Simulation summary

Task: estimate the optB86b-vdW result for CaS3 in Pmm2, No. 25 (at a pressure of 2 GPa) (remark: doubtful: the k-mesh, or the interpolation on it, may be too coarse).
Answer: volume per atom 20.5 Å³/atom

Task: estimate the GGA-PBEsol result for VWSb2 in P-3m1.
Answer: total DOS at the Fermi energy 0.951 states/eV per atom, spin polarisation near the Fermi level -42.78 % and maximum site-projected spin moment 1.450 μ_B

Task: estimate the GGA-PBEsol result for Zr4CN2 in I4/mmm, No. 139 (ε_[110] = +3%, uniaxial).
Answer: mean density of states in a window of roughly ±0.2 eV centred on EF 0.526 states/eV per atom, strain energy per atom 9.222 meV/atom and stress along the uniaxial loading direction (positive for tension) 7.210 GPa

Q: What does GGA-PBEsol give for Pb2SbTaO6 in Amm2, No. 38?
A: The hole conductivity effective mass (directional harmonic mean) is 0.609 m₀.

Q: What does rev-vdW-DF2 give for Fe3SSe2 in P4/nmm, No. 129 (under biaxial strain of +1.6% in the (001) plane, other dimensions fixed)?
A: The mean nearest-neighbour distance is 2.236 Å, the shortest bond length from Fe to its first coordination sphere is 2.164 Å and the longest Fe bond length in the first coordination shell is 2.605 Å.

Q: What does GGA-PBEsol give for Zr2SrBaO6 in Amm2, No. 38 (remark: doubtful)?
A: The hole conductivity effective mass (directional harmonic mean) is 1.311 m₀.

Task: estimate the GGA-PBE result for Mg2GeSiN4 in I-4, No. 82.
Answer: volume per atom 11.5 Å³/atom

Measurements on NaBr (Fm-3m) find a volume of 26.65 Å³/atom (305 K, diffraction).
Q: What does PBE+SOC give for rocksalt NaBr?
A: The volume per atom is 27.6 Å³/atom.

Task: estimate the PBE+D3(BJ) result for WSTe in R3m, No. 160.
Answer: E_f -0.31 eV per atom

Q: What does vdW-DF-cx give for V2Sn2S7Se in Cm (spins ferromagnetic)?
A: The E_f is -0.81 eV per atom.

Q: What does r²SCAN give for TaTi in P3m1, No. 156?
A: The total DOS at the Fermi energy is 1.379 states/eV per atom.

Q: What does GGA-PBE give for AlGaNP in P3m1, No. 156?
A: The E_f is -0.38 eV per atom.

Task: estimate the PW91 result for WNbO4 in P21/c, No. 14.
Answer: mean density of states in a window of roughly ±0.4 eV centred on EF 0.943 states/eV per atom

In experiments on ScHO2 (orthorhombic), the formation enthalpy is -1093.3 kJ/mol (298 K).
Q: What does r²SCAN+D3(BJ) give for ScHO2 in Cmc21, No. 36?
A: The E_f is -2.86 eV per atom.

Q: What does GGA-PBEsol give for cubic InAgCs2Cl6 (ε_[111] = -1%, uniaxial)?
A: The frequency of the lowest Γ-point optical mode (negative values denote imaginary frequencies) is 31.70 cm-1.

In experiments on Fe (Im-3m), the volume is 11.78 Å³/atom (298 K, diffraction).
Task: estimate the GGA-PBE result for bcc Fe in Im-3m, No. 229.
Answer: volume per atom 11.4 Å³/atom

Q: What does GGA-PBEsol give for TiSnPb2O6 in P4mm, No. 99?
A: The ρ_calc is 8.627 g/cc, the mean nearest-neighbour distance is 2.079 Å, the unit-cell parameter a is 3.992 Å, the lattice parameter c is 8.176 Å and the avg. NN distance at the Sn site (5 neighbors) is 2.023 Å.

Task: estimate the GGA-PBE result for VHf2Y in Pmm2, No. 25.
Answer: mean density of states in a window of roughly ±0.2 eV centred on EF 1.114 states/eV per atom, mean carrier speed at the Fermi energy 2.205 10⁵ m/s, spin polarisation near the Fermi level 7.64 % and maximum site-projected spin moment 1.659 μ_B

Task: estimate the optB86b-vdW result for AlTi in P4/nmm, No. 129.
Answer: mean density of states in a window of roughly ±0.2 eV centred on EF 0.955 states/eV per atom and mean carrier speed at the Fermi energy 2.968 10⁵ m/s

Q: What does rigid-ion Morse (force field) give for BaSrTi2O6 in Pmm2 (remark: doubtful)?
A: The relative energy vs. Imm2 ordering is -3.007 meV/atom.

Q: What does vdW-DF-cx give for a sheet of InSbSeTe2 (remark: doubtful)?
A: The EA is 5.26 eV.

Task: estimate the r²SCAN result for Cu4Hf3Ge2 in P-62m, No. 189 (ε_[11-20] = +2.4%, uniaxial).
Answer: average transverse strain -0.703 %

Q: What does revPBE give for AlFeY2O6 in Fm-3m, No. 225 (at a pressure of 20 GPa)?
A: The mean density of states in a window of roughly ±0.2 eV centred on EF is 0.349 states/eV per atom, the spin polarisation near the Fermi level is -99.99 % and the maximum site-projected spin moment is 0.836 μ_B.

Q: What does HSE06 give for CoFeCTe in Pmn21?
A: The theoretical bandgap is 0.00 eV.

Task: estimate the PBE0 result for Hf2CaBaO6 in P4/mmm, No. 123.
Answer: theoretical smallest valence-to-conduction band gap at the same k-point 6.306 eV

Q: What does PET-MAD-S 1.6 (machine-learned potential) give for AlN (ε_[0001] = +1%, uniaxial)?
A: The strain energy per atom is 1.053 meV/atom and the stress along the uniaxial loading direction (positive for tension) is 3.260 GPa.

Experimentally, unstrained TlCl (Pm-3m) has a band gap of 3.2 eV (single crystal, luminescence excitation spectra).
Q: What does B3PW91 give for B2 TlCl (in the TlBr lattice)?
A: The theoretical bandgap is 3.31 eV.

Task: estimate the PET-OMat-S (machine-learned potential) result for CuCoTa2 in P4/mmm, No. 123.
Answer: K0 189 GPa

Task: estimate the GGA-PBEsol result for Sn3CuZr5 in P63/mcm, No. 193 (uniaxially strained by -3% along [11-20], zero transverse strain).
Answer: mean density of states in a window of roughly ±0.4 eV centred on EF 0.733 states/eV per atom, strain energy per atom 15.51 meV/atom and stress along the uniaxial loading direction (positive for tension) -7.919 GPa

Task: estimate the GGA-PBEsol result for Ta2SrBa3O9 in P-3m1, No. 164 (+1.6% (11-20) biaxial strain) (remark: doubtful).
Answer: hole conductivity effective mass (directional harmonic mean) 1.790 m₀

Q: What does r²SCAN give for ScCuSTe in Pmm2 (-3% uniaxial strain along [001])?
A: The frequency of the lowest Γ-point optical mode (negative values denote imaginary frequencies) is 65.05 cm-1.

Task: estimate the PET-OMAD-S (machine-learned potential) result for ZnCuO2 in Cm, No. 8 (at a pressure of 12 GPa).
Answer: volume per atom 10.6 Å³/atom